formula & symmetry & case & functional & remark & result & measured \\
\hline
Ga₂NSb & P3m1 & at 15 GPa & r²SCAN & - & calculated bandgap energy 0.00 eV & - \\
Ti₅Co₂ & C2/c & +1% uniaxial strain along [010] & r²SCAN & - & unit-cell parameter a 13.59 Å; b 5.633 Å; cell parameter along the c axis 5.593 Å; density 5.549 g cm⁻³; average nearest-neighbour interatomic distance 2.331 Å; minimum first-shell distance around Co 2.304 Å & - \\
AuGaCl₄ & I-4 & - & r²SCAN & doubtful & direction-averaged hole mass mh (harmonic mean) 4.528 m_e & - \\
Ni₂CuSn & Pmmn & - & LDA & - & DOS within ~0.2 eV of EF 0.491 states/eV per atom; ΔE relative to Fm-3m -11.16 meV per atom & - \\
ordered Ta₀.₇₅Nb₀.₂₅ & Cmcm & - & PBEsol+DMFT & - & largest screened d-shell local moment in the paramagnetic phase 0.132 μ_B; max. d-shell μ_inst 1.732 μ_B; mass enhancement m*/m 1.027 & - \\
AgCu4S4 & P-3m1 & - & LDA & - & DOS within ~0.2 eV of EF 0.248 states/eV per atom & - \\
VPd₃ & P6₃/mmc & +1.5% biaxial strain in the (0001) plane & rVV10 & - & cell volume per atom 15.3 Å³ per atom & unstrained VPd3 (I4/mmm): volume 14.34 Å³/atom (diffraction) \\
Ti₅Mo₄ & P-3m1 & - & HISS & - & DOS within ~0.2 eV of EF 0.665 states/eV per atom & - \\
D1a WNi₄ & - & -3% biaxial strain in the (110) plane & PBEsol & - & DOS within ~0.2 eV of EF 0.848 states/eV per atom; energy relative to the unstrained structure 27.19 meV per atom; ⟨σ∥⟩ (tension positive) -13.28 GPa & - \\
NaLi₂MoO₄ & I-42m & on the lattice of NaLi2CrO4 & MN15-L & - & DOS within ~0.2 eV of EF 0.301 states/eV per atom; electron spin polarization in an energy window around EF 100 %; largest local magnetic moment (spin contribution) 0.870 μ_B & - \\
scheelite-type ScVO₄ & - & +1% biaxial strain in the (001) plane & r²SCAN & - & energy relative to the unstrained structure 2.031 meV per atom; ⟨σ∥⟩ (tension positive) 3.361 GPa & - \\
Ni2Cu4Al & R3m & -2.4% biaxial strain in the (0001) plane & HSE03 & - & calculated bandgap energy 0.00 eV & - \\
Li₂HgGeS₃Se & P1 & P1 order with 67% unlike pairs & r²SCAN & - & cell volume per atom 22.4 Å³ per atom & - \\
ordered Sr₀.₅Ca₀.₅Mg₂O₃ & C2/m & +1.5% biaxial strain in the (001) plane & r²SCAN & - & calculated minimum direct band gap 3.961 eV & - \\
GeH₂ & Pnma & - & HLE17 & - & DOS within ~0.4 eV of EF 0.024 states/eV per atom & - \\
LaFe₂C₂ & I4/mmm & - & PET-OMat-S (machine-learned potential) & - & lowest q = 0 optical phonon frequency ν_opt (minus sign if imaginary) 96.07 cm^-1 & - \\
CuGa2Te4 & Aem2 & - & MACE-MPA-0 (machine-learned potential) & - & G_VRH 13.76 GPa; VRH Young's modulus 35.41 GPa; frequency of the highest optical mode at Γ in the computed cell 195.2 cm^-1; energy relative to the I-42m ordering -3.174 meV per atom; VRH Poisson's ratio 0.287; polycrystalline longitudinal elastic wave velocity vl 2.877 km/s & - \\
Zn4SnSiO8 & P3m1 & - & optPBE-vdW & - & conduction-band effective mass 0.26 m_e & - \\
W2N3Cl3 & Pm & - & HSE06 & doubtful & direction-averaged hole mass mh (harmonic mean) 0.757 m_e & - \\
Ti₂ZnN MAX phase & - & +1% biaxial strain in the (0001) plane & vdW-DF-cx & - & calculated bandgap energy 0.00 eV & - \\
Zn₃STe₂ & P3m1 & +1% uniaxial strain along [1-100] & AK13 & - & direction-averaged hole mass mh (harmonic mean) 0.431 m_e & - \\
HgBr₂ & Cmc2₁ & at 1.5 GPa & r2SCAN+D3(BJ) & doubtful; without LO-TO splitting & top zone-centre optical mode 221 cm^-1 & - \\
GaAl4BP6 & Cm & +2% uniaxial strain along [010] & r²SCAN & - & longest P bond length in the first coordination shell 2.428 Å; mean lateral strain ε_lat -0.417 % & - \\
TiV₃Te₈ & R-3m & spins 120° order & r2SCAN+D3(BJ) & - & total magnetic moment per atom 0.00 Bohr magnetons per atom & - \\